Simulation summary

Measurements on NbO4Y (C2/c) find a volume of 12.36 Å³/atom (diffraction). r²SCAN+rVV10 predicts that NbO4Y (space group P2/c) has a volume of 12.1 Å³ per atom.